{"compound": "RuCo₂NiRh₂Al₆", "space_group": "No. 25", "method": "TM", "remark": "doubtful: it includes the strain energy of another functional's geometry", "E_f [eV atom⁻¹]": -0.78}
{"compound": "Rh₂CoBi", "space_group": "No. 139", "method": "SevenNet-l3i5 (machine-learned potential)", "E_f [eV atom⁻¹]": 0.13}
{"compound": "PtIn₂SnO₆", "space_group": "No. 146", "method": "PBEsol", "E_f [eV atom⁻¹]": -1.17}
{"compound": "Ta₃Nb₃W₄Mo₄", "space_group": "No. 38", "system": "Amm2 order with 50% unlike pairs", "method": "r2SCAN", "E_f [eV atom⁻¹]": -0.06}
{"compound": "CdZnTiSe4", "space_group": "I-4", "method": "PBEsol", "E_f [eV atom⁻¹]": -0.67}
{"compound": "CaOsF₆", "space_group": "No. 166", "method": "PBEsol", "E_f [eV atom⁻¹]": -2.38}
{"compound": "Pt₂GaSn", "space_group": "No. 43", "method": "r2SCAN", "E_f [eV atom⁻¹]": -0.64}
{"compound": "SnReSe₄", "space_group": "No. 10", "method": "r2SCAN", "remark": "doubtful: it includes the strain energy of another functional's geometry", "E_f [eV atom⁻¹]": -0.26}
{"compound": "HfWZr2Si4", "space_group": "Pmm2", "method": "r2SCAN", "E_f [eV atom⁻¹]": -0.35}
{"compound": "Hf₅AlC₂", "space_group": "No. 187", "method": "PET-OMAD-S (machine-learned potential)", "E_f [eV atom⁻¹]": -0.62}
{"compound": "In₄Ga₃AlP₈", "space_group": "No. 115", "method": "r2SCAN", "E_f [eV atom⁻¹]": -0.45}
{"compound": "Sc₃PtNi₂", "space_group": "No. 123", "method": "PBEsol", "E_f [eV atom⁻¹]": -0.74}
{"compound": "Y₄Al₃GaO₁₂", "space_group": "No. 2", "method": "r2SCAN", "E_f [eV atom⁻¹]": -3.53}
{"compound": "Pb5SSe3Te", "space_group": "R3m", "method": "LDA", "remark": "doubtful: it includes the strain energy of another functional's geometry", "E_f [eV atom⁻¹]": -0.56}
{"compound": "Na₂ScTiS₄", "space_group": "No. 10", "method": "optPBE-vdW", "E_f [eV atom⁻¹]": -1.72}
{"compound": "dicobalt germanide", "space_group": "No. 189", "method": "r2SCAN-L", "remark": "doubtful: it includes the strain energy of another functional's geometry", "E_f [eV atom⁻¹]": 0.01}
{"compound": "CeCu₃B₂", "space_group": "No. 191", "method": "PET-OMat-S (machine-learned potential)", "E_f [eV atom⁻¹]": 0.12}
{"compound": "HRhS2", "space_group": "Pmn21", "method": "MACE-MPA-0 (machine-learned potential)", "remark": "doubtful: it includes the strain energy of another functional's geometry", "E_f [eV atom⁻¹]": -0.33}
{"compound": "cubic antiperovskite Sr₃SiO", "method": "HSE06", "E_f [eV atom⁻¹]": -1.35}
{"compound": "iron platinum", "space_group": "No. 221", "expt.": "FePt (P4/mmm): formation enthalpy = -46 kJ/mol (high-temperature direct synthesis calorimetry)", "method": "RPA@PBEsol", "remark": "not the ground state; doubtful: it includes the strain energy of another functional's geometry", "E_f [eV atom⁻¹]": -0.18}
{"compound": "W₃CoNi₄", "space_group": "No. 123", "method": "LDA", "remark": "doubtful: it includes the strain energy of another functional's geometry", "E_f [eV atom⁻¹]": 0.05}
{"compound": "Hf₂Zr₂Se₇Te", "space_group": "No. 6", "method": "vdW-DF", "remark": "doubtful: it includes the strain energy of another functional's geometry", "E_f [eV atom⁻¹]": -1.35}
{"compound": "Pb₃ZnTe₄", "space_group": "No. 215", "method": "LDA", "E_f [eV atom⁻¹]": -0.08}
{"compound": "InSn", "space_group": "No. 187", "method": "MS-PBEl", "E_f [eV atom⁻¹]": 0.03}